revPBE run on rutile tin dioxide [P42/mnm], -1.5% [001] uniaxial strain finished: volume = 13.2 Å³/atom [experimental value: unstrained SnO2 (P42/mnm): volume = 11.92 Å³/atom (diffraction)]
PBE run on thortveitite-type In2Ge2O7 [C2/m], at 10 GPa finished: volume = 12.6 Å³/atom [experimental value: In2Ge2O7 (C2/m) at ambient pressure: volume = 12.73 Å³/atom (300 K, diffraction)]
PBE run on tungsten triselenide (WSe3) [Pm-3m] finished: volume = 30.2 Å³/atom
PBEsol run on ordered CdSe0.75S0.25 [Pm-3m] finished: volume = 21.6 Å³/atom
PBEsol run on SnWO5 [Pmn21], -2.4% [001] uniaxial strain finished: volume = 13.9 Å³/atom
PBE run on Li2AuGa [F-43m], pressurized to 5 GPa finished: volume = 14.3 Å³/atom [experimental value: Li2AuGa (F-43m) at ambient pressure: volume = 14.81 Å³/atom (diffraction)]
PBE+D3(BJ) run on MoReS2Te2 [P3m1] finished: volume = 20.2 Å³/atom
PBE+U run on dysprosium vanadate (DyVO4) [I41/amd] finished: volume = 13.8 Å³/atom [experimental value: volume = 13.42 Å³/atom (diffraction)]